DFT results

WC predicts that fluorite ZrO$_2$ has a mean atomic volume of 10.8 Å3/atom. Experimentally, it has a volume of 10.99 Å³/atom (diffraction).

GFN1-xTB (tight binding) predicts that TiSi3C4 (space group P3m1) (-0.8% biaxial strain in the (0001) plane) has a mean atomic volume of 11.1 Å3/atom.

DFT (PBE) predicts that InGaAsBi (space group Pmm2) (+1.2% biaxial strain in the (100) plane) has a mean atomic volume of 31.9 Å3/atom.

DFT (PBEsol) gives IrCoTa (space group Imma) a mean atomic volume of 14.0 Å3/atom.